At the hybrid DFT (HSE06) level, CuIn₂ [No. 129] (in the AuIn₂ lattice) shows a calculated E_g of 0.00 eV.
According to r2SCAN0, MgCd2Zn2O5 [R3m] has a calculated E_g of 2.72 eV.
At the evGW0@r2SCAN level, KLa₂NbO₆ [No. 12] ((010)-plane biaxial strain: +3%) shows a calculated E_g of 5.84 eV.
According to DFT-PBEsol, MoMn₂Pt [No. 123] (in the CrMn₂Pt lattice) has a calculated E_g of 0.00 eV.
At the DSH level, Pb₃PO₄F₃ [No. 1] shows a calculated E_g of 6.71 eV.
Experimentally, CdSiO3 (P21/c) has a band gap of 5.1 eV (powder, 10 K, synchrotron UV-VUV luminescence excitation edge). According to DFT-PBEsol, CdSiO₃ [No. 72] has a calculated E_g of 2.54 eV.
According to BEEF-vdW, BaPd2Si [R-3m] (on the lattice of BaPd2Ga) has a calculated E_g of 0.00 eV.
At the AM05+SOC level, PtCu [No. 221] shows a calculated E_g of 0.00 eV.
At the hybrid DFT (HSE06) level, RbGeO₆I [No. 149] shows a calculated E_g of 4.75 eV.
At the r2SCAN+rVV10 level, CrTiSi₃C₅ [No. 156] ((0001)-plane biaxial strain: +1%) shows a calculated E_g of 0.39 eV.
According to mBEEF, KTlS [No. 11] has a calculated E_g of 1.97 eV.
According to hybrid DFT (HSE06), Pb₃MgSe₂Te₂ [No. 160] has a calculated E_g of 0.93 eV.
At the PBEsol+DMFT level, Mn6N [P-31m] (+0.8% biaxial strain in the (0001) plane) shows a calculated E_g of 0.00 eV.
Experiment gives Al0.5In0.5P (alloy, F-43m) a smallest direct gap of 2.69 eV (film, 5 K). According to GW (G0W0 from HSE06), InAlP2 [P-4m2] (+3% biaxial strain in the (100) plane, other dimensions held) has a calculated E_g of 2.10 eV.
According to DFT-PBEsol, CdN₆ [No. 5] (uniaxial [100] strain of +2.4%) has a calculated E_g of 2.44 eV.
According to hybrid DFT (HSE06), Pt₂SSe [No. 115] (remark: doubtful: the k-points may have missed a band edge, or a crossing of bands) has a calculated E_g of 1.45 eV.
At the hybrid DFT (HSE06) level, Mg2Pb2SSe3 [P3m1] shows a calculated E_g of 1.64 eV.
As measured, VNi2Al (Fm-3m) has a band gap of 0 eV (Heusler, a metal, no gap). According to hybrid DFT (HSE06), Heusler VNi₂Al has a calculated E_g of 0.00 eV.
According to hybrid DFT (HSE06), Ca₂ThS₄ [No. 65] has a calculated E_g of 3.34 eV.
According to hybrid DFT (HSE06), Ba2Ge [Fm-3m] has a calculated E_g of 0.37 eV.
According to DFT-PBEsol, MoPd₈ [No. 139] has a calculated E_g of 0.00 eV.
At the r2SCAN+D3(BJ) level, SbNS2F6 [C2/m] (at 1 GPa) shows a calculated E_g of 2.68 eV.
According to DFT (LDA), HfAuAl [No. 187] has a calculated E_g of 0.00 eV.
At the HSEsol level, TiIrRhPt [No. 47] shows a calculated E_g of 0.00 eV.
At the HISS level, AgTaO3 [C2/m] (+1.6% biaxial strain in the (010) plane) shows a calculated E_g of 3.90 eV.
At the hybrid DFT (HSE06) level, Hf₆Ga₂C [No. 123] shows a calculated E_g of 0.00 eV.
According to DFT-PBEsol, Cu₃Au₂Sn [No. 12] has a calculated E_g of 0.00 eV.
At the DFT (LDA) level, Ba3Zn3AsP2H3 [R3] shows a calculated E_g of 0.99 eV.
At the hybrid DFT (HSE06) level, MoNiGe2 [P4mm] shows a calculated E_g of 0.00 eV.
According to mBEEF, K₃In₂I₅ [No. 139] has a calculated E_g of 2.43 eV.
At the DFT-PBEsol level, Ni₂As [No. 225] shows a calculated E_g of 0.00 eV.
At the WC level, Ca2Zn2In [Immm] shows a calculated E_g of 0.00 eV.